First-principles data

| compound | space group | case | functional | remark | formation energy [eV per atom] | experimental value |
|---|---|---|---|---|---|---|
| Al3CuPt | I4mm | - | GGA-PBEsol | - | -0.46 | - |
| InS2Sc | R3m | - | r²SCAN | - | -1.50 | - |
| tungsten(IV) selenide | R-3m | - | r²SCAN+rVV10 | - | -0.33 | WSe2 (P63/mmc): formation enthalpy = -185.3 kJ/mol, or -0.6402 eV/atom (298 K) |
| Ta2Mn2Cr3Ru | Pmmm | - | GGA-PBEsol | doubtful | 0.03 | - |
| Mn4Mo5Ti | P4/mmm | - | GGA-PBEsol | - | 0.08 | - |
| Ba3Cd2P4 | C2/m | - | r²SCAN | - | -0.83 | - |
| CoCuNiTi | Pmmm | - | RPA@r²SCAN | doubtful: it includes the strain energy of another functional's geometry | -0.23 | - |
| MoNbS4 | Pmmn | - | PET-OMAD-S (machine-learned potential) | doubtful: it includes the strain energy of another functional's geometry | -1.06 | - |
| La4GePTe2 | Imma | Imma order with 62% unlike pairs | HSE | doubtful: it includes the strain energy of another functional's geometry | -1.66 | - |
| Ga4MnNi | P4/mmm | - | GGA-PBEsol | - | -0.24 | - |
| PdPtB | Cm | - | HSE | doubtful: it includes the strain energy of another functional's geometry | -0.40 | - |
| CdMgSn2Te4 | P2/m | - | LAK | doubtful: it includes the strain energy of another functional's geometry | -0.33 | - |